crystal	space group	case	theory	remark	result	experiment
Si4CGe3	Amm2, #38	under uniaxial strain of -0.5% in the [010] direction	DFT-PBEsol	-	unit cell dimension a 3.685 Å; cell parameter along the b axis 7.480 Å; unit-cell parameter c 10.59 Å; volumetric mass density 3.896 g cm⁻³; mean NN distance 2.200 Å; shortest bond length from C to its first coordination sphere 2.092 Å	-
Li4MnCo3O8	R-3m, #166	under biaxial strain of -3% in the (0001) plane	optB88-vdW	doubtful: the average over energy may be far from the value at the Fermi level itself, and can even change the other way	spin polarization near E_F -76.33 %	-
CaLaFe2O6	Fm-3m, #225	-	optB88-vdW	-	N(E) within ~0.2 eV of E_F 0.366 states/eV per atom; spin polarization near E_F -56.00 %; maximum site-projected spin moment 2.628 μB	-
Ge5SSe2Te2	P1	-	DFT (LDA)	doubtful: it includes the strain energy of another functional's geometry	energy relative to the Cm ordering with 0% unlike pairs 0.694 meV per atom	-
cesium magnesium bromide	P63/mmc, #194	-	PET-OMat-S (machine-learned potential)	-	heat of formation -1.8 eV per atom	-
FeCoPtNi	Pmm2, #25	under uniaxial strain of +0.8% in the [010] direction	vdW-DF-C09	-	N(E) within ~0.2 eV of E_F 1.034 states/eV per atom; Fermi velocity averaged over the Fermi surface 2.762 10⁵ m/s; spin polarization near E_F -60.38 %; maximum site-projected spin moment 2.724 μB	-
GaLuO3	R3, #146	-	r2SCANh	-	calculated bandgap 4.7 eV	-
Ti3In	Pm-3m, #221	-	DFT-PBEsol	without LO-TO splitting	highest-frequency Γ mode without LO–TO splitting 247 cm⁻¹	-
bismuth telluride	R-3m, #166	under biaxial strain of +2% in the (0001) plane	PBE+D3(BJ)	-	cell volume per atom 34 Å^3/atom	unstrained Bi2Te3 (R-3m): volume = 33.87 Å³/atom (diffraction)
FeNiC2O6	R-3, #148	-	DFT (LDA)	not the ground state	magnetic moment per atom 0.6 Bohr magnetons per atom	-
Cr3Ge2	P-6m2, #187	-	DFT (LDA)	-	lowest ω_opt(Γ) (< 0 if imaginary) 107.3 cm⁻¹	-
vanadium dioxide(R)	-	ferromagnetic order	WC	-	heat of formation -2.6 eV per atom	VO2 (tetragonal, P42/mnm): formation enthalpy = -713 kJ/mol
InTaO4	P-4m2	-	GW (G0W0 from PBE)	-	calculated direct band gap 4.490 eV	-
Ge3SiO8	R-3, #148	under biaxial strain of -1.2% in the (0001) plane	DFT-PBEsol	-	electron effective mass m* 0.22 m0	-
Cu7Ni	Fm-3m, #225	under biaxial strain of -2.4% in the (001) plane	rSCAN	-	N(E) within ~0.2 eV of E_F 0.303 states/eV per atom	-
Pd2IrPtGe4	Pm	-	DFT-PBEsol	-	average nearest-neighbor distance at the 6-coordinate Ir site 2.523 Å	-